Simulation summary

## ordered W₀.₅Mo₀.₅SSe [Pm, monoclinic]
DFT-LDA results
calculated energy gap: 0.8 eV
experiment: W0.5Mo0.5SSe (alloy, P63/mmc): optical gap 1.74 eV (nanostructure, UV-Vis absorbance)

## TiNbO₄ [Cmmm, orthorhombic]
GGA-PBE results
remark: doubtful
average DOS within approximately ±0.4 eV of the Fermi level: 0.493 states/eV per atom

## ordered RuGe₀.₅Si₀.₅ [P2₁, monoclinic]
GGA-PBEsol results
remark: without LO-TO splitting
top zone-centre optical mode: 428 cm-1

## Mg3ZnGe4O12 [C2]
SevenNet-l3i5 (machine-learned potential) results
average volume per atom: 11 Å^3/atom

## CsCl, slab model of the (110) surface, roughly 14 Å in thickness, outermost Cl sites occupied by I
DFT-LDA results
electron affinity (EA): 1.6 eV

## NbAlN₂ [P3̄m1, trigonal], (112̄0) surface plane, 4.3 Å thick layer
GGA-PBEsol results
remark: doubtful: it includes the strain energy of another functional's geometry
surface energy per unit area: 2.9 J m-2

## CsSi [Cmcm, orthorhombic], (0 0 1) surface plane, 11.7 Å thick layer
GGA-PBEsol results
average nearest-neighbor distance ⟨dNN⟩: 2.897 Å
z_max − z_min of the slab's atomic positions: 11.82 Å
shortest interatomic distance: 2.183 Å

## HfNbSe4 [P2/m], sheet, 2 layers
PBE+D3(BJ) results
electron work function: 5.0 eV

## Pb₃SSeTe [P3m1, trigonal], (112̄0) surface plane, 8.9 Å thick layer
r²SCAN results
electron affinity (EA): 3.5 eV

## VFeCoGe [F4̄3m, cubic], tantalum atom occupying a vanadium lattice site (Ta_V), on 1 of 8 sublattice sites
GGA-PBE results
average DOS within approximately ±0.4 eV of the Fermi level: 0.676 states/eV per atom
total spin magnetic moment of the cell: 15.76 Bohr magnetons
maximum site-projected spin moment: 1.148 Bohr magnetons

## Ga₄Al₃Sb₇ [Cm, monoclinic], neutral antimony vacancy defect (Vac_Sb) (site 2 of 7), 42-atom simulation cell, with respect to the elemental phases
DFT-LDA results
remark: doubtful
E_form: 3.1 eV

## W₅Mo₂ [I4/mmm, tetragonal], niobium atom occupying a molybdenum lattice site (Nb_Mo), 25% Nb-doped
TPSS results
average DOS within approximately ±0.4 eV of the Fermi level: 0.467 states/eV per atom

## monoclinic HfO₂, (0 0 1) surface plane, 13.2 Å thick layer
HSE06@PBE results
electron affinity (EA): 2.8 eV
experiment: HfO2 (phase not stated): electron affinity 2.7 eV

## Sc2Co2SnSi [Fmm2]
PET-OMat-S (machine-learned potential) results
ΔEf: -0.3 eV/atom

## HfVO4 [Pmn21]
r2SCAN+rVV10 results
maximum site-projected spin moment: 1.048 Bohr magnetons

## CdAs [Pbca, orthorhombic], (0 1 0) surface plane, 11.7 Å thick layer
HSE06@PBE results
E_vac − E_VBM: 4.9 eV